DFT results

CdSrO2 (space group Pnma, #62), cell parameters taken from SrZnO2 by DFT (PBEsol) => computed minimum vertical band gap 1.012 eV
In2CaSe4 (space group I422, #97) by DD-r²SCANH => computed minimum vertical band gap 2.984 eV
elpasolite BiAgCs2Br6, at 2 GPa by HSE06 hybrid DFT => computed minimum vertical band gap 3.243 eV [lab value: BiAgCs2Br6 (Fm-3m): smallest direct gap = 2.5 eV (film, optical absorption)]
Ge7STe6 (space group R-3m, #166) by revPBE0+SOC => computed minimum vertical band gap 0.838 eV
B1 YN, uniaxial strain ε = +3% along [001] by QSGW => computed minimum vertical band gap 1.860 eV [lab value: unstrained YN (Fm-3m): smallest direct gap = 1.45 eV (powder, optical absorption edge)]
ordered Ge0.75Si0.25 (space group P-4m2, #115), uniaxial strain ε = +3% along [001] by r²SCAN-L => computed minimum vertical band gap 0.678 eV
Ba3SrNb2O9 (space group P-3m1) by M08-SO => computed minimum vertical band gap 7.510 eV
Ga2S3 (space group Imm2, #44) by HSE03 => computed minimum vertical band gap 2.531 eV [lab value: Ga2S3 (Cc): band gap = 3.2 eV]
Bi2O2Se (space group I4/mmm), +1.5% uniaxial strain along [001], other dimensions held by AM05 => computed minimum vertical band gap 1.450 eV
ordered Mg0.25Cd0.75Te (space group P3m1, #156) by DD-RSH-CAM+SOC => computed minimum vertical band gap 1.916 eV
zinc-blende ZnS, uniaxial strain ε = +1% along [001] by HSE06 hybrid DFT => computed minimum vertical band gap 3.356 eV [lab value: unstrained ZnS (β, F-43m): band gap = 3.6 eV (0 K)]
BaSrSn2S4 (space group P2/m) by DD-r²SCANH => computed minimum vertical band gap 2.081 eV
Zn5BeSSe5 (space group Pm, #6), at 0.5 GPa by B1WC => computed minimum vertical band gap 2.626 eV
BiAuS2 (space group R-3m, #166), biaxially strained by +0.75% in the (0001) plane by HSE06 hybrid DFT => computed minimum vertical band gap 2.258 eV, energy difference ΔE with respect to the unstrained lattice 0.541 meV atom⁻¹, average of the two in-plane principal stresses (tension taken as positive) 0.400 GPa
RuHfI6 (space group P-31m, #162), biaxially strained by +0.75% in the (0001) plane by SCAN => computed minimum vertical band gap 1.674 eV
Sb2S2Te (space group R3m) by HSE06+D3(BJ) => computed minimum vertical band gap 0.876 eV, orientationally averaged effective hole mass (harmonic average) 0.610 m₀
AlCd2CuS4 (space group I-4, #82) by HSE06 hybrid DFT => computed minimum vertical band gap 2.221 eV
InLiCs2Cl6 (space group P-3m1, #164) by HSE06 hybrid DFT => computed minimum vertical band gap 5.099 eV
ordered Cd0.25Zn0.75S0.25Se0.75 (space group Cm, #8) by HSE06 hybrid DFT => computed minimum vertical band gap 2.136 eV
scheelite WCaO4 by DFT-LDA => computed minimum vertical band gap 3.989 eV
InLaSe2 (space group R3m, #160) by HISS => computed minimum vertical band gap 2.512 eV
MgZn3O4 (space group P-43m) by HSE06 hybrid DFT => computed minimum vertical band gap 3.044 eV [lab value: Mg0.25Zn0.75O (alloy, wurtzite, P63mc): band gap = 3.8 eV (film, 300 K, optical absorption)]
CdCN2 (space group I-4m2) by M06-SX => computed minimum vertical band gap 4.500 eV
CaLiP (space group P63/mmc) by HSE06 hybrid DFT => computed minimum vertical band gap 2.382 eV, orientationally averaged effective hole mass (harmonic average) 0.286 m₀, GH 44.55 GPa, VRH Young's modulus 104.6 GPa, elastic stiffness coefficient c11 127.0 GPa, elastic stiffness coefficient c12 28.09 GPa